We ran HSE06 on mullite-type Bi$_{2}$Ga$_{4}$O$_{9}$ and found that its calculated smallest direct band-gap energy E$_{g}$,dir is 4.22 eV. Experiment gives it a band gap of 2.75 eV (powder).
When Pd$_{3}$AuZn$_{3}$In (#160) is calculated with RPBE, the H adsorption energy (RPBE) is -0.07 eV, the adsorption energy of CO calculated with the RPBE functional is -0.75 eV and the RPBE ΔΔE_ads (H − CO) is 0.68 eV.
When NaCu$_{4}$S$_{3}$ (#166) (element: Cu) is calculated with the filling of voids (a learned potential's choice of filling), the number of Cu atoms inserted per formula unit is 2.
We ran r2SCAN on the (100) surface of Co2OsGe4Te2 (P21/c) (no spin) and found that its surface energy per unit area is 0.79 J m-2.